vdW-DF2 run on NaO2Cl (No. 63) finished: cell volume per atom = 16.0 Å3/atom
PET-MAD-S 1.6 (machine-learned potential) run on In2BiS4 (No. 74), +4.5% uniaxial deformation along [010] (remark: doubtful: it relaxed to a cell whose proportions differ from the given one's by over 8%) finished: cell volume per atom = 25.6 Å3/atom
Stillinger-Weber (force field) run on ordered Cd0.375Zn0.625S0.5Se0.5 (No. 156), P = 4 GPa finished: cell volume per atom = 21.9 Å3/atom
PBEsol run on CdAsP (No. 24) finished: cell volume per atom = 23.1 Å3/atom
rVV10 run on C26H16O2 (No. 14), P = 1 GPa finished: cell volume per atom = 9.0 Å3/atom; vs measured: C26H16O2 (P21/c) at ambient pressure: volume 10.26 Å³/atom (296 K, diffraction)
MS1 run on GaAl3P2As2 (Cmm2) finished: cell volume per atom = 21.9 Å3/atom
r2SCAN run on Ag3PSe4 (P-43m) finished: cell volume per atom = 25.2 Å3/atom
HSE06 run on Mg3Hg4Se2Te5 (No. 160), P = 4 GPa finished: cell volume per atom = 30.0 Å3/atom
PET-OMat-S (machine-learned potential) run on SnTe2 (Pa-3), +3% biaxial strain in the (111) plane finished: cell volume per atom = 37.6 Å3/atom
PBEsol run on RbPbBi (P63mc), +2% biaxial strain in the (11-20) plane finished: cell volume per atom = 42.4 Å3/atom
BEEF-vdW run on LiMnPO (No. 51) finished: cell volume per atom = 13.2 Å3/atom
r²SCAN+rVV10 run on BaAl2In2O7 (P63/m), at 4.5 GPa finished: cell volume per atom = 13.5 Å3/atom